PdPt2Sb2 [R-3m], -1% uniaxial strain along [1-100] by PET-OMat-S (machine-learned potential) (remark: without LO-TO splitting) → ω_max(Γ) 170 cm^-1
cobalt tungsten nitride CoWN2 [P63mc] by r2SCAN (remark: not the ground state; without LO-TO splitting) → ω_max(Γ) 839 cm^-1
TiMoCN [Pmm2] by MACE-MPA-0 (machine-learned potential) (remark: without LO-TO splitting) → ω_max(Γ) 608 cm^-1
GaAl3N2P2 [Cmm2] by HSE06 (remark: without LO-TO splitting) → ω_max(Γ) 556 cm^-1
lanthanum cobalt germanide LaCo2Ge2 [I4/mmm] by HSE06 (remark: without LO-TO splitting) → ω_max(Γ) 293 cm^-1
Sr4AgAs [P2/m] by r2SCAN+D3(BJ) (remark: without LO-TO splitting) → ω_max(Γ) 153 cm^-1
YHAt2 [P63/mmc] by PET-MAD-S 1.6+D3(BJ) (machine-learned potential) (remark: without LO-TO splitting) → ω_max(Γ) 872 cm^-1
diindium trioxide (In2O3) [C2/m], +1.5% [100] uniaxial strain by PBEsol (remark: without LO-TO splitting) → ω_max(Γ) 610 cm^-1 [experimental value: unstrained In2O3 (cubic bixbyite, Ia-3): highest zone-centre phonon = 636.2 cm⁻¹ (single crystal, 10 K, Raman spectroscopy)]
intermetallic NbAuAl2 [P4/mmm], (100) plane strained biaxially by +1% by PBEsol (remark: without LO-TO splitting) → ω_max(Γ) 327 cm^-1
MgAg2GeS4 [I-4], constrained to the MgAg2SnS4 lattice by PBEsol (remark: without LO-TO splitting) → ω_max(Γ) 337 cm^-1
MgZn3S2Se2 [R3m] by MACE-MPA-0 (machine-learned potential) (remark: without LO-TO splitting) → ω_max(Γ) 333 cm^-1
InGaZnO4 [R3m], -3% uniaxial strain along [11-20] by PBEsol (remark: without LO-TO splitting) → ω_max(Γ) 627 cm^-1